Simulation summary

Within r²SCAN, Pt5Au3Ag2 [P1] (remark: doubtful: it includes the strain energy of another functional's geometry) is found to have a ΔE<sub>f</sub> of 0.03 eV per atom.
Within GGA-PBEsol, Pb<sub>3</sub>S<sub>2</sub>Se [P-3m1, no. 164] is found to have a ΔE<sub>f</sub> of -0.55 eV per atom.
Within LDA, MnCoSi [Pnma, no. 62] is found to have a ΔE<sub>f</sub> of -0.44 eV per atom.
Within RPBE, Si<sub>8</sub>CGe<sub>7</sub> [Amm2, no. 38] is found to have a ΔE<sub>f</sub> of 0.14 eV per atom.
Within GGA-PBEsol, Cs<sub>2</sub>PbSnBr<sub>6</sub> [P4/mmm, no. 123] is found to have a ΔE<sub>f</sub> of -1.38 eV per atom.
Y2GeSiO7 [Cm] was studied in optB86b-vdW (remark: doubtful: it includes the strain energy of another functional's geometry), where its ΔE<sub>f</sub> equals -3.10 eV per atom.
Within SevenNet-0 (machine-learned potential), Fe3Ni4 [C2/m] is found to have a ΔE<sub>f</sub> of -0.01 eV per atom.
Within SCAN, InAlGa2O6 [R3] (remark: doubtful: it includes the strain energy of another functional's geometry) is found to have a ΔE<sub>f</sub> of -2.32 eV per atom.
Within SevenNet-0 (machine-learned potential), a nanosheet of Sn<sub>2</sub>BiNbO<sub>6</sub> [R3, no. 146] (1 monolayer) (remark: doubtful: it includes the strain energy of another functional's geometry) is found to have a ΔE<sub>f</sub> of -1.68 eV per atom.
HfZrTa2Nb2V2C8 [R3m] was studied in SevenNet-0 (machine-learned potential), where its ΔE<sub>f</sub> equals -0.63 eV per atom.
Within PBEsol+D3(BJ), a nanosheet of Cd<sub>2</sub>HgCl<sub>6</sub> [C2/m, no. 12] (1 monolayer) (remark: doubtful: it includes the strain energy of another functional's geometry) is found to have a ΔE<sub>f</sub> of -0.96 eV per atom.
Within GGA-PBE, CoRu<sub>3</sub> [Pm-3m, no. 221] is found to have a ΔE<sub>f</sub> of 0.15 eV per atom.
Within GGA-PBEsol, Ta<sub>3</sub>Nb<sub>3</sub>As<sub>2</sub>P<sub>4</sub> [Cm, no. 8] is found to have a ΔE<sub>f</sub> of -0.93 eV per atom.
Within GGA-PBE, TiNbGe<sub>2</sub> [Cmmm, no. 65] (remark: doubtful: it includes the strain energy of another functional's geometry) is found to have a ΔE<sub>f</sub> of -0.34 eV per atom.
Si<sub>8</sub>GeC<sub>7</sub> [Pm, no. 6] was studied in GGA-PBE, where its ΔE<sub>f</sub> equals 0.43 eV per atom.
Within GGA-PBE, Cs<sub>2</sub>PbCdBr<sub>6</sub> [P4/mmm, no. 123] is found to have a ΔE<sub>f</sub> of -1.36 eV per atom.
Al<sub>2</sub>Ga<sub>4</sub>P<sub>2</sub>As<sub>3</sub>Sb [Cm, no. 8] was studied in SCAN (remark: doubtful: it includes the strain energy of another functional's geometry), where its ΔE<sub>f</sub> equals -0.39 eV per atom.
When LaOF (R-3m) is measured, the formation enthalpy is -1211 kJ/mol (powder, 298 K, oxide melt drop solution calorimetry). Within SevenNet-0+D3(BJ) (machine-learned potential), cubic lanthanum oxyfluoride [F-43m, no. 216] is found to have a ΔE<sub>f</sub> of -3.88 eV per atom.
LiSi<sub>2</sub>N<sub>3</sub> [Cmc2<sub>1</sub>, no. 36] was studied in optB88-vdW, where its ΔE<sub>f</sub> equals -1.41 eV per atom.
Ta<sub>2</sub>MoWO<sub>11</sub> [R3m, no. 160] was studied in LDA (remark: doubtful: it includes the strain energy of another functional's geometry), where its ΔE<sub>f</sub> equals -2.70 eV per atom.
Within PBE+rVV10L, Pt<sub>3</sub>Se<sub>4</sub>Te<sub>2</sub> [P3m1, no. 156] (remark: doubtful: it includes the strain energy of another functional's geometry) is found to have a ΔE<sub>f</sub> of -0.36 eV per atom.
Within PET-MAD-S 1.6 (machine-learned potential), RbNaBeF4 [P63] is found to have a ΔE<sub>f</sub> of -3.27 eV per atom.
Within SCAN, In2PAs [Cm] (remark: doubtful: it includes the strain energy of another functional's geometry) is found to have a ΔE<sub>f</sub> of -0.34 eV per atom.
iridium ditelluride [C2/m, no. 12] was studied in GGA-PBEsol (remark: doubtful), where its ΔE<sub>f</sub> equals -0.30 eV per atom.